Calculated properties

## moncheite (PtTe2)
r2SCAN+D4 results
shear modulus: 33 GPa
Young's modulus: 83 GPa

## Mn4Co5Ga (space group P4/mmm)
DFT (r2SCAN) results
shear modulus: 112 GPa
Young's modulus: 280 GPa

## TiRhZn (space group P-3m1)
DFT (r2SCAN) results
shear modulus: 51 GPa
Young's modulus: 139 GPa

## AgCd2GaSe4 (space group I-42m)
r2SCAN+rVV10 results
shear modulus: 16 GPa
Young's modulus: 43 GPa

## InAsO3 (space group Pnma)
DFT (r2SCAN) results
shear modulus: 61 GPa
Young's modulus: 157 GPa

## Ta3W13 (space group Pm-3m)
DFT (r2SCAN) results
shear modulus: 140 GPa
Young's modulus: 363 GPa

## Sc3S4 (space group P63/m)
DFT (r2SCAN) results
shear modulus: 31 GPa
Young's modulus: 80 GPa

## Y2PtGe (space group P21/m)
DFT-PBEsol results
shear modulus: 46 GPa
Young's modulus: 119 GPa

## TbNbRu2 (space group P4/mmm)
DFT (r2SCAN) results
shear modulus: 65 GPa
Young's modulus: 173 GPa

## L13 Pt3Cu
DFT (r2SCAN) results
shear modulus: 88 GPa
Young's modulus: 236 GPa

## Hf2NbC2 (space group C2/c)
DFT-PBEsol results
shear modulus: 131 GPa
Young's modulus: 322 GPa

## SmPO4 (space group P21/c)
DFT (r2SCAN) results
shear modulus: 65 GPa
Young's modulus: 168 GPa
lab value: shear modulus = 62 GPa (polycrystal), Young's modulus = 160 GPa (polycrystal)